First-principles data

| formula | space group | case | experiment | method | remark | result |
|---|---|---|---|---|---|---|
| layered perovskite Sr2RuO4 | I4/mmm | -4.5% biaxial strain in the (001) plane | unstrained Sr2RuO4 (I4/mmm): volume 13.56 Å³/atom (diffraction) | CHGNet 0.3.0 (machine-learned potential) | - | volume 13.4 Å³ per atom |
| antiperovskite MgCo3C | Pm-3m | - | - | DFT-PBEsol | - | net magnetic moment 0.20 μB per atom |
| In3GaN4 | Pm | biaxial ε_∥ = -0.75%, (001) plane | - | DFT-PBE | - | longest distance from N to its first shell of neighbours 2.227 Å; strain normal to the (001) plane 0.598 % |
| MoS2 | - | 2D form, both in-plane lattice constants changed by +1% | - | REBO (force field) | - | energy relative to the unstrained cell 3.555 meV/atom; mean in-plane stress, positive in tension 1.930 N/m |
| SnGeC | Imm2 | - | - | PET-OMat-S (machine-learned potential) | - | volume 18.1 Å³ per atom |
| HfGeO4 | Pmn21 | - | HfGeO4 (I41/a): volume 10.34 Å³/atom (diffraction) | CHGNet 0.3.0 (machine-learned potential) | - | volume 11.2 Å³ per atom |
| PtSi | P213 | - | PtSi (Pnma): formation enthalpy -120 kJ/mol (298.15 K) | AM05 | doubtful: it includes the strain energy of another functional's geometry | formation energy -0.54 eV per atom |
| BaSrF2Cl2 | Imma | +0.5% strain applied along the [010] axis | - | DFT-PBE | - | mean electron effective mass 0.59 electron masses |
| Al4PAs2Sb | Amm2 | - | - | GFN1-xTB (tight binding) | without LO-TO splitting | highest zone-center phonon frequency 394 cm⁻¹ |
| cubic RbCdCl3 | - | cell parameters taken from CsCdCl3 | - | PBEsol+D3 | - | bulk modulus 37 GPa |
| CuPt7 | Fm-3m | - | - | DFT-PBEsol | - | formation energy -0.08 eV per atom |
| Mo3WS8 | Pmm2 | biaxial ε_∥ = +1.6%, (010) plane | - | DFT-PBE | - | hole mass (harmonic mean over directions) 0.639 m_e |
| Sc2Ge2Te5 | P-3m1 | - | - | RPBE | doubtful: it includes the strain energy of another functional's geometry | formation energy -0.65 eV per atom |
| wurtzite GaN | - | +3% (0001) biaxial strain, out-of-plane dimension fixed | unstrained GaN (wurtzite, P63mc): electron mass 0.2 m_e (300 K) | GLLB-SC | - | mean electron effective mass 0.17 electron masses |
| In3Al2BAs6 | Cm | - | - | DFT-PBE | - | formation energy -0.14 eV per atom |
| Ni4GeSi3 | P21 | biaxial ε_∥ = -1.5%, (001) plane | - | DFT-PBEsol | - | lattice constant a 5.127 Å; lattice constant b 5.512 Å; lattice constant c 6.812 Å; density 6.757 g/cm³; mean distance to the nearest neighbour 2.273 Å; shortest distance from Si to its first shell of neighbours 2.251 Å |
| Li8SnO6 | R-3 | 9 GPa | Li8SnO6 (R-3) at ambient pressure: volume 8.77 Å³/atom (diffraction) | DFT-PBEsol | - | volume 8.1 Å³ per atom |
| SrCd2As2 | P-3m1 | cell parameters taken from SrCu2As2 | - | DFT (r2SCAN) | - | theoretical band gap 0.67 eV |
| FeCoMnNi | Pmmm | -2% strain applied along the [100] axis | - | DFT-PBEsol | - | density of states within about 0.2 eV of the Fermi level 1.398 states/eV per atom; mean Fermi velocity 2.540 10⁵ m/s; spin polarisation near the Fermi level 36.03 %; largest spin moment on one atom 1.613 μB; energy relative to the unstrained cell 2.629 meV/atom; uniaxial stress, positive in tension -3.875 GPa |
| MoWSe4 | - | 2D form | - | DFT (LDA) | - | ionization potential 5.21 eV |
| chalcopyrite CuGaSe2 | - | 4 GPa | CuGaSe2 (chalcopyrite, I-42d) at ambient pressure: highest zone-centre phonon 273 cm⁻¹ (single crystal, E mode, Raman) | DFT (r2SCAN) | without LO-TO splitting | highest zone-center phonon frequency 265 cm⁻¹ |
| cubic Ba2BiTaO6 | Fm-3m | biaxial ε_∥ = +1.6%, (001) plane | - | DFT-PBE | - | volume 16.7 Å³ per atom |
| WCoGe | P3112 | - | - | LAK | - | density of states within about 0.2 eV of the Fermi level 0.746 states/eV per atom |
| VW3Se6Te2 | Pm | - | - | DFT-PBE | doubtful | density of states within about 0.4 eV of the Fermi level 0.288 states/eV per atom |